Simulation summary

formula	space group	case	experiment	theory	remark	result
WO2	Fm-3m	(110) surface, 3.5 Å film	-	r²SCAN	-	surface energy per unit area 0.99 J/m2
VSn2	P6222	-	VSn2 (Fddd): volume 20.24 Å³/atom (diffraction)	r²SCAN	doubtful	volume per atom 19.7 A^3/atom
Sr4SnO6	R-3c	Ga incorporated on the Sn sublattice, substituted fraction x = 1/4	-	HSE06	-	ΔE_sub 2.13 eV
Zr4NiBi2(101) slab	I4/mcm	6.9 Å thick	-	r²SCAN	-	work function φ 3.45 eV
MgPd2Ag6	C2/m	-	-	r²SCAN	-	ΔH_f -0.17 eV per atom
CrIrAl2	Fm-3m	-	-	HSE06	-	DOS within ~0.4 eV of E_F 0.236 states/eV per atom; DOS spin polarization near E_F 60.53 %; maximum site-projected spin moment 3.436 Bohr magnetons
CoPt3	R-3m	-	-	r²SCAN	-	ΔH_f -0.09 eV per atom
Pd5Sn(100) slab	Cmmm	8.0 Å thick	-	HSE06	doubtful: it includes the strain energy of another functional's geometry	surface energy per unit area 1.35 J/m2
Mo2InGaO8	Imm2	-	-	MACE-MPA-0 (machine-learned potential)	-	polycrystalline shear modulus in the Voigt-Reuss-Hill approximation 69.10 GPa; VRH Young's modulus 184.7 GPa; maximum zone-centre vibrational frequency of the computational cell 711.4 cm-1; alloy formation enthalpy from the I41md parent compounds MoGaO4 and MoInO4 9.724 meV/atom; VRH Poisson's ratio 0.337; longitudinal wave velocity of the polycrystalline aggregate 6.917 km s⁻¹
La2Au3Zn4Ga	P-4m2	neutral Au-on-La antisite, 30-atom cell, from the pure elements	-	r²SCAN+SOC	doubtful: it includes the strain energy of another functional's geometry	ΔE_f 3.31 eV
Sc3In2AlN6	P-3m1	neutral In vacancy, 36-atom host supercell	-	mTASK	doubtful: the moment doesn't fit the electron count, so bands are partly filled on this k-mesh	net spin magnetisation per cell 1.938 Bohr magnetons; maximum site-projected spin moment 0.220 Bohr magnetons
PtCu3	Pm-3m	(111) surface, 6.4 Å film	-	PBEsol	doubtful	DOS within ~0.2 eV of E_F 0.412 states/eV per atom
InGa2Al2B3P8	P2	-	-	r²SCAN	-	mean bond length at the Ga site for 4-fold coordination 2.330 Å; mean bond length at the In site for 4-fold coordination 2.466 Å
TiRhCo2	P4/mmm	Au substituting for Rh, 1 in 8	-	r²SCAN+rVV10	-	DOS within ~0.4 eV of E_F 1.052 states/eV per atom
tetragonal Heusler FeRh2Sn(100) slab	-	4.1 Å thick	-	SOGGA	-	DOS within ~0.2 eV of E_F 1.095 states/eV per atom; DOS spin polarization near E_F -46.31 %; maximum site-projected spin moment 3.161 Bohr magnetons
Ac2FeN3	Immm	Ru incorporated on the Fe sublattice, substituted fraction x = 1/6	-	r²SCAN+rVV10	-	net spin magnetisation per cell 2 Bohr magnetons; maximum site-projected spin moment 2.467 Bohr magnetons
Mg2SeI2	R-3m	two-dimensional structure, 1L	-	HSE06+D3	-	cleaving energy 0.16 J/m2
Be2SnSiSb3As	P1	-	-	HSE06	-	ΔH_f -0.05 eV per atom
ScHfCuGa(110) slab	F-43m	6.9 Å thick	-	PBEsol	-	total magnetic moment per atom 0.00 μB/atom
Y4Sc3InN8	Imm2	Hf incorporated on the Y sublattice (site 4 of 4), substituted fraction x = 1/8	-	HSE06	-	calculated width of the largest electronic gap close to E_F 1.062 eV; calculated HOMO-LUMO gap 0.000 eV
Ba4SrGaAl5	P-6m2	neutral Al vacancy (6-fold site), 33-atom host supercell	-	PBEsol	-	DOS within ~0.4 eV of E_F 0.703 states/eV per atom
Mg2CuTeO6	P1	neutral Mg vacancy (6-fold site), 30-atom host supercell	-	PBEsol	doubtful	calculated width of the largest electronic gap close to E_F 0.829 eV
Rh4CoNi5(100) slab	C2/m	19.1 Å thick	-	PBEsol	-	DOS within ~0.2 eV of E_F 1.632 states/eV per atom; DOS spin polarization near E_F -18.44 %; maximum site-projected spin moment 1.806 Bohr magnetons
Ca2MgS3	Immm	-	-	r²SCAN+D3(BJ)	-	harmonic average of the effective mass of holes over crystal directions 0.536 m_0